Computed values

Crystal & Symmetry & System & Functional & Result & experimental value \\
\hline
HfZrN$_2$ & P4/mmm & - & vdW-DF & incompressibility 236 GPa & - \\
delafossite CuTaN2 & R-3m & +0.8% biaxial strain in the (10-10) plane & PET-OMAD-S (machine-learned potential) & average volume per atom 12.3 Å3/atom & unstrained CuTaN2 (R-3m): volume = 12.38 Å³/atom (293 K, diffraction) \\
CsTaS$_3$ & P6$_3$mc & -1% biaxial strain in the (0001) plane & PBEsol & average volume per atom 26.5 Å3/atom & - \\
InGa$_3$TeSe$_3$ & P3m1 & - & PBE+D3 & calculated bandgap 0.38 eV & - \\
Mg$_2$SnSiO$_6$ & Cm & - & HSE06@PBE & calculated bandgap 4.09 eV & - \\
WNbAlN$_3$ & P$\bar{6}$ & - & PBEsol & density of states N(E) averaged over approximately E$_F$ ± 0.4 eV 0.265 states/eV per atom & - \\
LiBiCl$_6$ & R$\bar{3}$ & +2% uniaxial strain along [0001], other dimensions held & PBEsol & E$_{strain}$ 0.299 meV/atom; uniaxial stress (+ tensile, − compressive) 0.687 GPa & - \\
InGa$_2$AlO$_6$ & Cm & +1.5% biaxial strain in the (001) plane & MACE-MPA-0 (machine-learned potential) & E$_{strain}$ 4.593 meV/atom; average in-plane normal stress (+ tensile, − compressive) 4.181 GPa & - \\